Simulation summary

| Formula | Symmetry | experiment | Theory | Mean atomic volume [A^3/atom] |
|---|---|---|---|---|
| hexagonal caesium iodide (CsI) | P6₃/mmc | CsI (Pm-3m): volume 47.62 Å³/atom (diffraction) | PET-OMat-S (machine-learned potential) | 60.7 |